First-principles data

NaAlSnPbO6 (R3) by MACE-MPA-0 (machine-learned potential) -> elastic constant C44 63.67 GPa, highest zone-centre vibration of the computed cell 630.6 cm⁻¹, energy of mixing from NaAlPb2O6 and NaAlSn2O6 in the R3 structure -8.258 meV/atom, Poisson's ratio (Hill average) 0.266, longitudinal speed of sound in a polycrystal 5.737 km/s, transverse speed of sound in a polycrystal 3.240 km/s
rutile titanium dioxide (P4_2/mnm) by HSE12s -> highest zone-centre vibration of the computed cell 854.6 cm⁻¹
BaMoAsO6 (P312) by DFT (PBEsol) (remark: doubtful) -> elastic constant C44 30.14 GPa, Poisson's ratio (Hill average) 0.322, longitudinal speed of sound in a polycrystal 5.333 km/s, transverse speed of sound in a polycrystal 2.734 km/s, elastic Debye temperature 374.8 K
AgCNS (C2/c) by DFT (PBEsol) (remark: without LO-TO splitting) -> highest zone-center phonon frequency 2139 cm⁻¹ [experiment: highest zone-centre phonon 2150 cm⁻¹ (powder, Raman)]
Cs2TlIrCl6 (Fm-3m) by DFT (PBEsol) -> static dielectric constant 10.9
TiNbMn4 (F-43m) by SevenNet-0 (machine-learned potential) -> lowest optical phonon at the zone centre (negative if imaginary) 79.26 cm⁻¹
Al4Se3S2 (C2/m) by DFT (PBEsol) -> elastic Debye temperature 383.4 K
Nb4Co3Ir (I4/mmm), -4.5% uniaxial strain along [110] by HSE06 hybrid DFT -> computed band gap 0.00 eV